First-principles data

Al3InP4 [Amm2, No. 38] | HSE06@PBE | calculated E_gap 2.1 eV
Bi2PbSnO6 [R-3, No. 148] | SevenNet-l3i5 (machine-learned potential) | ΔH_f -1.3 eV atom⁻¹
cubic YSn3 | LDA | Poisson's ratio (Voigt–Reuss–Hill average) 0.355 | longitudinal wave speed c_L in a polycrystal 3.602 km s⁻¹ | transverse sound velocity v_t of the polycrystalline aggregate 1.706 km s⁻¹ | Debye temperature from elastic constants 197.3 K; vs measured: Debye temperature = 210 K (calorimetric)
Ba3PbO [Pm-3m, No. 221], on the lattice of Sr3PbO | PBE+D3(BJ) | density of electronic states g(E) within roughly 0.2 eV on either side of the Fermi level 0.198 states/eV per atom | Hill-averaged shear modulus G_H 41.77 GPa | Young's modulus (Voigt–Reuss–Hill average) 106.7 GPa | elastic tensor component C11 149.3 GPa | elastic tensor component C12 44.99 GPa | elastic tensor component C44 36.00 GPa